Calculations on rock-salt AgCl (-3% biaxial strain in the (110) plane) with RPBE yield an average volume per atom of 23.7 A^3/atom. Experiment gives unstrained AgCl (Fm-3m) a volume of 21.33 Å³/atom (diffraction).

Calculations on Ru2PtNi [P2/m] with r²SCAN yield a mean density of states in a window of roughly ±0.2 eV centred on E_F of 1.464 states/eV per atom and a mean Fermi velocity ⟨v_F⟩ of 3.146 10⁵ m/s.

With PBE, we obtain for Ag2Sn3 [P-3m1] (-3% uniaxial strain along [11-20], other dimensions held) a mean density of states in a window of roughly ±0.2 eV centred on E_F of 0.437 states/eV per atom and a uniaxial stress σ (positive in tension) of -2.293 GPa.

Calculations on Li2Co12As3P4 [P-6] with PBE yield an E_f of -0.51 eV/atom.

With PET-OMat-S (machine-learned potential), we obtain for NbFeN2 [P-4m2] a lowest zone-center optical phonon frequency (negative if imaginary) of 142.3 1/cm.

With LDA, we obtain for Sc4InN5 [R-3m] a hole eff. mass (directional harmonic avg.) of 0.381 m0.

Calculations on NdNi2Si2 [I4/mmm] with PET-OMat-S (machine-learned potential) yield an average volume per atom of 15.8 A^3/atom. As measured, it has a volume of 15.53 Å³/atom (diffraction).

Calculations on RbCuTiN2 [P-4m2] (+3% uniaxial strain along [100], other dimensions held) with PBEsol yield a hole eff. mass (directional harmonic avg.) of 1.159 m0, an elastic strain energy of 7.942 meV per atom and a uniaxial stress σ (positive in tension) of 5.202 GPa.

With LDA, we obtain for Al3B3N5P [Amm2] a calculated E_g (direct) of 1.782 eV.

Calculations on LiAg3Cl2Br2 [P4mm] with GFN1-xTB (tight binding) yield a hole eff. mass (directional harmonic avg.) of 0.642 m0.

Calculations on CdPb3Cu2O6 [P4mm] with rev-vdW-DF2 yield an average volume per atom of 15.8 A^3/atom.

With MACE-MPA-0 (machine-learned potential), we obtain for Pb2ZrTiO6 [I4mm] an average volume per atom of 15.1 A^3/atom.